DFT results

crystal; space group; case; measured; method; remark; result
kesterite CZGS; I-4, No. 82; -; band gap = 2.11 eV (10 K, optical transmission); DFT-HSE06; -; "theoretical maximum bandgap in the neighbourhood of the Fermi energy 1.959 eV; theoretical highest occupied to lowest unoccupied eigenvalue gap 1.959 eV"
iodine oxide trifluoride (IOF3); P2_12_12_1, No. 19; Sn_I defect, dopant: Sn, 25%; -; TASK; -; "theoretical maximum bandgap in the neighbourhood of the Fermi energy 2.883 eV; theoretical highest occupied to lowest unoccupied eigenvalue gap 1.018 eV"
zinc telluride (ZnTe); P6_422, No. 181; C_Zn defect, 1 of 12 replaced; undoped ZnTe (F-43m): band gap = 2.26 eV; DD-r²SCANH; -; "theoretical maximum bandgap in the neighbourhood of the Fermi energy 1.171 eV; theoretical highest occupied to lowest unoccupied eigenvalue gap 1.171 eV"
wurtzite magnesium telluride; P6_3mc, No. 186; Pd_Mg defect, 1 of 36 replaced; undoped MgTe (β, wurtzite, P63mc): band gap = 3.49 eV (direct); DFT-HSE06; -; "theoretical maximum bandgap in the neighbourhood of the Fermi energy 1.774 eV; total spin moment per cell 2 Bohr magnetons; largest local magnetic moment (spin contribution) 0.841 Bohr magnetons"
potassium niobium oxide (KNbO3); P4mm, No. 99; Ge_Nb defect, 1 of 8 replaced; -; CAM-B3LYP; doubtful: the k-mesh, or the interpolation on it, may be too coarse; theoretical maximum bandgap in the neighbourhood of the Fermi energy 4.011 eV
SrCa5S6; C2/m, No. 12; -; -; DD-r²SCANH; -; "theoretical maximum bandgap in the neighbourhood of the Fermi energy 4.289 eV; theoretical highest occupied to lowest unoccupied eigenvalue gap 4.289 eV"
scheelite-type barium tungstate; -; Lu_Ba defect, 1 of 4 replaced; -; HISS; -; "theoretical maximum bandgap in the neighbourhood of the Fermi energy 4.252 eV; theoretical highest occupied to lowest unoccupied eigenvalue gap 0.735 eV; largest local magnetic moment (spin contribution) 0.388 Bohr magnetons"
rock salt yttrium mononitride; -; As_N defect, 1 of 27 replaced; undoped YN (Fm-3m): band gap = 1.5 eV; DFT-HSE06; -; "theoretical maximum bandgap in the neighbourhood of the Fermi energy 0.811 eV; theoretical highest occupied to lowest unoccupied eigenvalue gap 0.811 eV"
MgO2; Pa-3; B substituting for O, 1 in 32; MgO2 (Pa-3): optical gap = 4.41 eV (nanostructure, UV-Vis absorption); DFT-HSE06; doubtful: the run may have ended in a false, metastable or unconverged electronic or spin state; "theoretical maximum bandgap in the neighbourhood of the Fermi energy 3.372 eV; theoretical highest occupied to lowest unoccupied eigenvalue gap 0.000 eV; largest local magnetic moment (spin contribution) 0.137 Bohr magnetons"
K5PdO2Br; P4/mmm, No. 123; Sr_K defect (10-fold site), 1 of 20 replaced; -; DFT-r2SCAN; doubtful; theoretical maximum bandgap in the neighbourhood of the Fermi energy 0.675 eV
CaN6; Fddd; Se substituting for N (3-fold site), 2.08% Se; -; SOGGA11; doubtful; theoretical maximum bandgap in the neighbourhood of the Fermi energy 1.493 eV
strontium orthostannate (Sr2SnO4); Cmce, No. 64; Ba_Sr defect, 1 of 8 replaced; undoped Sr2SnO4 (Cmce): optical gap = 4.6 eV (roughly, at an unstated temperature, by optical absorption); DFT-HSE06; -; "theoretical maximum bandgap in the neighbourhood of the Fermi energy 4.571 eV; theoretical highest occupied to lowest unoccupied eigenvalue gap 4.571 eV"
pyrochlore-type scandium disilicate; -; -; -; DFT-PBEsol; -; "theoretical maximum bandgap in the neighbourhood of the Fermi energy 3.808 eV; theoretical highest occupied to lowest unoccupied eigenvalue gap 3.808 eV"
Sc2Ge2Se5; Cm; -; -; DFT-HSE06; -; "theoretical maximum bandgap in the neighbourhood of the Fermi energy 1.425 eV; theoretical highest occupied to lowest unoccupied eigenvalue gap 1.425 eV"
wurtz-stannite copper zinc silicon sulfide; -; Bi_Si defect, 1 of 4 replaced; undoped Cu2ZnSiS4 (orthorhombic, wurtzite-derived, Pmn21): band gap = 3.04 eV; HISS; -; "theoretical maximum bandgap in the neighbourhood of the Fermi energy 1.824 eV; theoretical highest occupied to lowest unoccupied eigenvalue gap 0.927 eV; total spin moment per cell 1 Bohr magnetons; largest local magnetic moment (spin contribution) 0.166 Bohr magnetons"
Pb2CdSeTe2; C2/m, No. 12; v_Pb× defect (next to 1 Se and 5 Te), periodic cell with 36 atoms; -; DFT-r2SCAN; doubtful: the cells may differ in a second way, such as a distortion that only some of them made, so their differences needn't come from the stated change; theoretical maximum bandgap in the neighbourhood of the Fermi energy 0.649 eV
Cs3HSe2O8 phase III; -; K_Cs defect (9-fold site), 1 of 6 replaced; -; DFT-HSE06; doubtful: the cells may differ in a second way, such as a distortion that only some of them made, so their differences needn't come from the stated change; "theoretical maximum bandgap in the neighbourhood of the Fermi energy 5.760 eV; theoretical highest occupied to lowest unoccupied eigenvalue gap 5.760 eV"
congolite (iron chlorine boracite); -; v_B× defect (site 3 of 3), periodic cell with 48 atoms; -; r²SCAN+rVV10; -; "theoretical maximum bandgap in the neighbourhood of the Fermi energy 1.092 eV; theoretical highest occupied to lowest unoccupied eigenvalue gap 0.025 eV"
ordered ZnS0.375Te0.625; Pm, No. 6; v_S× defect (site 3 of 3), periodic cell with 32 atoms; -; DFT-HSE06; -; "theoretical maximum bandgap in the neighbourhood of the Fermi energy 1.205 eV; theoretical highest occupied to lowest unoccupied eigenvalue gap 1.205 eV"
Al2B5N7; R3m, No. 160; -; -; r²SCAN+D4; -; "theoretical maximum bandgap in the neighbourhood of the Fermi energy 3.580 eV; theoretical highest occupied to lowest unoccupied eigenvalue gap 3.580 eV"
FrZnAs; P-6m2, No. 187; Ga_Zn defect, 1 of 12 replaced; -; r²SCAN+rVV10; -; "theoretical maximum bandgap in the neighbourhood of the Fermi energy 0.481 eV; theoretical highest occupied to lowest unoccupied eigenvalue gap 0.000 eV"
zirconium(IV) sulfide (ZrS2); P6_3mc, No. 186; Hf_Zr defect, 1 of 8 replaced; undoped ZrS2 (P-3m1): band gap = 1.78 eV (single crystal, optical absorption); HSE06+D3(BJ); -; "theoretical maximum bandgap in the neighbourhood of the Fermi energy 1.742 eV; theoretical highest occupied to lowest unoccupied eigenvalue gap 1.742 eV"
Na2GeS3; P21/c; Te substituting for S (5-fold site), 1 in 12; -; r²SCAN+D3(BJ); -; "theoretical maximum bandgap in the neighbourhood of the Fermi energy 2.665 eV; theoretical highest occupied to lowest unoccupied eigenvalue gap 2.665 eV"
Sr5Cu2O8; I4/mmm, No. 139; Ba_Sr defect (site 2 of 2), 1 of 15 replaced; -; r²SCAN+rVV10+SOC; -; "theoretical maximum bandgap in the neighbourhood of the Fermi energy 0.825 eV; theoretical highest occupied to lowest unoccupied eigenvalue gap 0.825 eV"